Calculated properties

compound & symmetry & case & method & remark & result & experimental value \\
\hline
In2CTe & R3m & - & PW91 & - & density of states within about 0.2 eV of the Fermi level 0.016 states/eV per atom & - \\
Ba3Al3SiGe2 & R32 & - & DFT (PBE) & - & lattice constant a 7.549 Å; lattice constant c 15.51 Å; density 4.335 g/cm³; mean distance to the nearest neighbour 2.867 Å & - \\
TaNb5C6 & P-6 & -1% biaxial strain in the (0001) plane & DFT (PBEsol) & - & volume 12 Å³/atom & - \\
Sc7V & P-6m2 & - & DFT (PBEsol) & - & volume 22 Å³/atom & - \\
VFeC & P3m1 & under 8 GPa pressure & DFT (PBE) & - & density of states within about 0.2 eV of the Fermi level 0.982 states/eV per atom; mean Fermi velocity 2.306 10⁵ m/s; spin polarisation near the Fermi level 1.41 %; largest spin moment on one atom 0.746 μB & - \\
ordered GaSb0.8As0.2 & R3m & - & PBE+D3(BJ) & - & formation energy -0.1 eV/atom & - \\
spinel CdCr2S4 & Fd-3m & +1% biaxial (001) strain at constant perpendicular cell length & DFT (r2SCAN) & - & lowest optical phonon at the zone centre (negative if imaginary) 93.24 cm⁻¹ & - \\
SiO2 & Fddd & - & DFT (PBEsol) & - & hole mass (harmonic mean over directions) 2.346 m_e & - \\
CrSb2 & Fdd2 & - & LAK & - & density of states within about 0.4 eV of the Fermi level 0.246 states/eV per atom; largest spin moment on one atom 3.157 μB & CrSb2 (marcasite, Pnnm): ordered moment = 1.94 μB (for Cr, neutron diffraction) \\
YN & P6_3/mmc & - & DFT (r2SCAN) & without LO-TO splitting & highest zone-center phonon frequency 439 cm-1 & - \\
ordered ZnS0.2Se0.6Te0.2 & Imm2 & - & HSEsol & - & calculated smallest direct gap 1.847 eV & - \\
TaWNi3Cu & R3m & - & MACE-MPA-0 (machine-learned potential) & - & bulk modulus 250 GPa & - \\